Task: estimate the DFT-LDA result for tetragonal Zr2InMg (P4/mmm).
Answer: density of states within about 0.2 eV of the Fermi level 0.838 states/eV per atom and mean Fermi velocity 3.420 10⁵ m/s

Q: What does r²SCAN+rVV10 give for monoclinic In4Sb3P (Cm)?
A: The volume is 32 Å³/atom.

Task: estimate the DFT (PBEsol) result for Ba2CuZnSn2 (P-6m2).
Answer: Poisson's ratio (Hill average) 0.280, longitudinal speed of sound in a polycrystal 3.447 km/s, transverse speed of sound in a polycrystal 1.904 km/s and elastic Debye temperature 203.8 K

Q: What does DFT (PBEsol) give for Rb2NaP (P63/mmc)?
A: The volume is 33 Å³/atom.

Task: estimate the DFT (PBEsol) result for trigonal TiMoN (P31m).
Answer: bulk modulus 276 GPa

Q: What does PET-MAD-S 1.6 (machine-learned potential) give for monoclinic Sn4Si3Ge (Cm)?
A: The shear modulus (Hill average) is 31.77 GPa, the Young's modulus (Hill average) is 80.12 GPa, the highest zone-centre vibration of the computed cell is 431.4 cm⁻¹, the energy of mixing from SnGe and SnSi in the P-6m2 structure is 2.455 meV/atom, the Poisson's ratio (Hill average) is 0.261 and the Vickers hardness (empirical estimate) is 4.797 GPa.

Task: estimate the r²SCANh result for trigonal Cs2PdF6 (P-3m1).
Answer: calculated smallest direct gap 3.871 eV

Q: What does PET-OMAD-S (machine-learned potential) give for CdHgTe2 (P-4m2)?
A: The volume is 34 Å³/atom.

Task: estimate the vdW-DF-cx result for WOI4 (I4/m).
Answer: bulk modulus 39 GPa

Experimentally, unstrained AgInTe2 (I-42d) has a band gap of 0.96 eV.
Q: What does GLLB-SC give for tetragonal AgInTe2 (I-42m) ((110) plane strained biaxially by +0.5%)?
A: The calculated band gap is 1.8 eV.

Task: estimate the DFT (r2SCAN) result for tetragonal Cs5CuO2Te (P4/mmm).
Answer: lowest optical phonon at the zone centre (negative if imaginary) 34.58 cm⁻¹, mean lattice thermal conductivity at 300 K 0.528 W/(m K), lattice thermal conductivity across the c axis at 300 K 0.558 W/(m K), lattice thermal conductivity along the c axis at 300 K 0.470 W/(m K) and mean lattice thermal conductivity at 300 K with a single isotope of each element 0.529 W/(m K)

Q: What does r²SCAN+D3(BJ) give for TeSe3O8 (Ama2) (-1% uniaxial strain along [010]) (remark: without LO-TO splitting)?
A: The highest zone-center phonon frequency is 910 cm-1.

Q: What does r²SCAN+SOC give for monoclinic KAgPCl6 (C2)?
A: The calculated band gap is 0.0 eV.

Q: What does AM05 give for ZnSbP (I212121) (on the lattice of ZnAsP)?
A: The density of states within about 0.2 eV of the Fermi level is 0.012 states/eV per atom.

Q: What does hybrid DFT (HSE06) give for tetragonal Mg5STe4 (I-4)?
A: The bulk modulus is 41 GPa.

Task: estimate the optPBE-vdW result for orthorhombic ZrMo2VSi4 (Pmm2).
Answer: calculated band gap 0.0 eV